1. Ag2B in #71: r²SCAN+SOC formation energy from the elements 0.81 eV/atom
2. MgBaGe in #62: hybrid DFT (HSE06) calculated VBM–CBM gap 0.37 eV
3. MgSc2GeO6 in P-3m1, +1.6% biaxial strain in the (0001) plane, other dimensions held: LDA+SOC (remark: doubtful: differences from other cells or methods may come from unequal k-meshes, smearings or other settings; without LO-TO splitting) highest phonon wavenumber at q = 0 (without LO–TO splitting) 768 cm⁻¹
4. Pd2PtSn in P4/mmm, -4.5% biaxial strain in the (001) plane, other dimensions held: DFT (r2SCAN) lowest q = 0 optical phonon frequency ν_opt (minus sign if imaginary) 110.5 cm⁻¹
5. SnGe4C in #119, 1 GPa: hybrid DFT (HSE06) (remark: without LO-TO splitting) highest phonon wavenumber at q = 0 (without LO–TO splitting) 522 cm⁻¹
6. Al2Cd2Se3Te2 in #164: PET-OMAD-S+D3(BJ) (machine-learned potential) elastic stiffness constant C44 14.68 GPa, ν_H 0.315
7. LiRb2TeH in #123: PET-OMat-S (machine-learned potential) bulk elastic modulus 16 GPa
8. BaGeAs2O8 in C2/m: mBJ calculated VBM–CBM gap 5.26 eV
9. TaHfSe2Te2 in #10: rVV10 bulk elastic modulus 34 GPa
10. Al2CdGeN4 in #121: N12 static dielectric constant κ 9.7
11. AlCu2 in #164: MS-PBEl volume 12.4 Å^3/atom
12. MgSr5S6 in #12, +2.4% axial strain in the [010] direction: DD-r²SCANH calculated min. direct gap 4.796 eV
13. Ca2GeSe4 in Ama2: DFT (r2SCAN) volume 26.7 Å^3/atom
14. HgAg2GeTe4 in #82, +1.5% (001) biaxial strain: hybrid DFT (HSE06) calculated min. direct gap 0.543 eV, E_strained − E_unstrained 1.730 meV atom⁻¹, average of the two in-plane principal stresses (tension taken as positive) 0.583 GPa
15. CaSeO4 in #31: PET-OMat-S (machine-learned potential) lowest q = 0 optical phonon frequency ν_opt (minus sign if imaginary) 82.11 cm⁻¹, isotropic average of the lattice thermal conductivity tensor at 300 K 1.787 W/(m K), isotopically pure lattice thermal conductivity κ_pure at 300 K, averaged over x, y and z 1.792 W/(m K)
16. AgNaF2 in #11, +1% axial strain in the [100] direction: DFT (PBEsol) (remark: doubtful) static dielectric constant κ 10.7
17. Al2Zn3S5Se in #146: MACE-MPA-0 (machine-learned potential) elastic stiffness constant C44 23.49 GPa, ν_H 0.281, v_L (polycrystal) 4.999 km s⁻¹, transverse acoustic velocity v_T in polycrystalline form 2.761 km s⁻¹, Debye temperature (elastic) 327.1 K
18. VCu2AuSe4 in #111, lattice parameters set to AgCu2VSe4 values: TM calculated VBM–CBM gap 0.69 eV
19. AgV in #51: MS-B86bl DOS within ~0.2 eV of E_F 0.921 states/eV per atom, average band velocity magnitude at E_F 3.056 10⁵ m/s
20. Sc2LiO3H in #71: hybrid DFT (HSE06) formation energy from the elements -2.54 eV/atom
21. Na2LaBiS4 in P2/m: DFT (PBEsol) (remark: doubtful) electron effective mass m* 0.39 m_0
22. antiperovskite AlSc3C in #221: M06-SX calculated VBM–CBM gap 0.00 eV
23. B2 AlRu: DFT (PBEsol) intrinsic resistivity at 300 K 6.6 μΩ-cm; vs observed: resistivity = 14.3 μΩ cm (polycrystal, 300 K, van der Pauw)
24. Ni2PdRhGe2 in #99: DFT (r2SCAN) DOS within ~0.4 eV of E_F 0.408 states/eV per atom
25. BiNiSc2 in #38: DFT (r2SCAN) formation energy from the elements -0.51 eV/atom
26. HfTi4Mn in C2/m, -1.2% biaxial strain in the (001) plane: DFT (r2SCAN) volume 16.4 Å^3/atom
27. Zn5S3Te2 in #119: Stillinger-Weber (force field) lowest q = 0 optical phonon frequency ν_opt (minus sign if imaginary) 49.13 cm⁻¹
28. TiGeSi2O8 in #71, -0.8% (001) biaxial strain: rigid-ion Morse (force field) volume 9.0 Å^3/atom
29. In2Ti6P in #189: hybrid DFT (HSE06) (remark: doubtful: it includes the strain energy of another functional's geometry) formation energy from the elements -0.51 eV/atom
30. chalcopyrite GaCuS2: BEEF-vdW (remark: without LO-TO splitting) highest phonon wavenumber at q = 0 (without LO–TO splitting) 337 cm⁻¹; vs observed: highest zone-centre phonon = 372 cm⁻¹ (chalcopyrite, Raman spectroscopy)
31. Ga3ZnSi4 in #44: vdW-DF2 (remark: doubtful: it includes the strain energy of another functional's geometry) formation energy from the elements 0.63 eV/atom
32. TiS in P63/mmc, -1.6% biaxial strain in the (10-10) plane: r²SCAN+rVV10 volume 14.5 Å^3/atom; vs observed: unstrained TiS (P63/mmc): volume = 15.18 Å³/atom (diffraction)